Calculated properties

formula & space group & theory & remark & formation enthalpy [eV atom⁻¹] & measured \\
\hline
ZnCo$_2$In & P4/mmm, No. 123 & rMS-RPBEl & - & 0.1 & - \\
TiAl$_2$Si & I4/mmm, No. 139 & r2SCAN & - & -0.4 & - \\
hexagonal WO$_3$ & P6/mmm, No. 191 & r2SCAN & - & -2.3 & WO3 (P21/c): formation enthalpy = -2.184 eV/atom \\
BeZn$_3$S$_3$Te & P3m1, No. 156 & PET-MAD-S 1.6 (machine-learned potential) & - & -0.8 & - \\
Zr$_2$Cd$_3$ & P4/nmm, No. 129 & PBEsol & - & -0.1 & - \\
CrCo$_2$Ni$_2$ & C2/m, No. 12 & r2SCAN & doubtful & 0.1 & - \\
BaIn$_2$ & Imma, No. 74 & AM05 & - & -0.5 & - \\
ZrNiAgAl & P$\bar{3}$m1, No. 164 & BEEF-vdW & - & -0.3 & - \\
RbLiHgF6 & P312 & MS2 & doubtful: it includes the strain energy of another functional's geometry & -1.7 & - \\
ZrIr$_7$ & Fm$\bar{3}$m, No. 225 & MACE-MPA-0 (machine-learned potential) & - & -0.3 & - \\
Heusler LuPd$_2$Sn & - & PBEsol & - & -0.9 & - \\
La$_4$N$_2$O$_3$ & C2/m, No. 12 & PBEsol & - & -2.4 & - \\
RbBeSb & P$\bar{6}$m2, No. 187 & PBEsol & - & -0.2 & - \\
ordered In$_{0.4}$Ga$_{0.6}$P$_{0.4}$As$_{0.6}$ & Imm2, No. 44 & LDA & doubtful: it includes the strain energy of another functional's geometry & -0.3 & - \\
CdYAsSe & R3m & LDA & - & -0.8 & - \\
InGa3Sb4 & P-4m2 & OFR2 & - & -0.2 & - \\
Mn$_4$Rh$_4$Bi$_3$Sb & P$\bar{4}$3m, No. 215 & AM05 & doubtful: it includes the strain energy of another functional's geometry & 0.0 & - \\
trigonal LaRhBiO6 & #149 & optB88-vdW & doubtful: it includes the strain energy of another functional's geometry & -1.8 & - \\
MoZnAl$_2$ & I$\bar{4}$m2, No. 119 & SevenNet-0 (machine-learned potential) & - & -0.3 & - \\
Ti$_2$Mo$_2$CN & Imm2, No. 44 & MACE-MPA-0 (machine-learned potential) & - & -0.6 & - \\
CaPb$_2$Br$_5$Cl & Cm, No. 8 & LDA & doubtful: it includes the strain energy of another functional's geometry & -1.6 & - \\
Al$_2$SiS & I$\bar{4}$2d, No. 122 & LDA & doubtful: it includes the strain energy of another functional's geometry & -0.4 & - \\
Mg$_3$AgAl$_3$Ge$_2$ & P$\bar{6}$2m, No. 189 & optB88-vdW & doubtful: it includes the strain energy of another functional's geometry & -0.2 & - \\
BaSr2CaPd & P4/mmm & r2SCAN & - & -0.3 & - \\